CdTe (cadmium(II) telluride), +1.5% axial strain in the [001] direction by r2SCAN meta-GGA → mean electron effective mass 0.09 electron masses [experimental value: unstrained CdTe (F-43m): electron mass = 0.11 m_e (density-of-states)]
TiPt2 (space group Cmmm) by SCAN → net magnetic moment 0.2 μB per atom
RuB₂ (ruthenium diboride) (space group Fddd, no. 70) by PET-OMAD-S (machine-learned potential) → shear modulus (Hill average) 179.6 GPa, Young's modulus (Hill average) 447.3 GPa, Poisson's ratio (Hill average) 0.246, longitudinal speed of sound in a polycrystal 8.284 km/s, transverse speed of sound in a polycrystal 4.811 km/s, elastic Debye temperature 771.2 K [experimental value: RuB2 (Pmmn): Young's modulus = 366 GPa (polycrystal, nanoindentation); RuB2 (orthorhombic layered, puckered boron honeycomb, Pmmn): Debye temperature = 720 K (calorimetric, low-temperature heat capacity)]
beta-brass (CuZn) (space group Pm-3m, no. 221) by DFT (PBE) (remark: without LO-TO splitting) → highest zone-center phonon frequency 195 cm⁻¹
FeB-type titanium monosilicide (space group Pnma, no. 62) by r2SCAN meta-GGA → computed band gap 0.0 eV [experimental value: band gap = 0 eV (metallic, no gap)]
ordered Hf₀.₅Zr₀.₅C (space group P4/mmm, no. 123), (1,1) superlattice by DFT (PBEsol) → resistivity from phonons at 300 K (in the basal plane) 15.77 μΩ cm, resistivity from phonons at 300 K (along c) 15.65 μΩ cm, electron-phonon coupling constant λ 0.175, electrons' mean free path at 300 K 22.45 nm
TiP-type ZrAs (space group P63/mmc), +2% biaxial strain in the (0001) plane by DFT-LDA → density of states within about 0.2 eV of the Fermi level 0.336 states/eV per atom
γ-CuBr (space group F-43m) by r2SCAN meta-GGA → computed band gap 0.9 eV [experimental value: band gap = 3.0 eV]